With Stillinger-Weber (force field), we obtain for Cd2Zn2Se3Te [Pm] (+2.25% shear strain between [001] and [010]) (remark: without LO-TO splitting) a highest Γ-point phonon frequency of 307 cm-1.
Calculations on Ti2NiSi [P4/mmm, no. 123] with DFT-HSE06 (remark: without LO-TO splitting) yield a highest Γ-point phonon frequency of 378 cm-1.
With DFT-r2SCAN, we obtain for CdSnSiO5 [C2/c] (-2.4% uniaxial strain along [001]) (remark: without LO-TO splitting) a highest Γ-point phonon frequency of 961 cm-1.
Calculations on W5Pt [Cmmm] with DFT-r2SCAN (remark: without LO-TO splitting) yield a highest Γ-point phonon frequency of 202 cm-1.
Calculations on Co2FeSi [Fm-3m] with HSEsol (remark: without LO-TO splitting) yield a highest Γ-point phonon frequency of 335 cm-1.
Calculations on InTaO4 (indium tantalate) [C2/m, no. 12] with DFT-r2SCAN (remark: without LO-TO splitting) yield a highest Γ-point phonon frequency of 911 cm-1. Measurements on InTaO4 (P2/c) find a highest zone-centre phonon of 829 cm⁻¹ (powder, Raman scattering).
With DFT-PBEsol, we obtain for orthorhombic LaInO3 [Pnma] (remark: without LO-TO splitting) a highest Γ-point phonon frequency of 589 cm-1.
Calculations on Cs2SeCl4Br2 [I4/mmm, no. 139] (ε_biax = +3% in the (001) plane) with DFT-r2SCAN (remark: without LO-TO splitting) yield a highest Γ-point phonon frequency of 257 cm-1.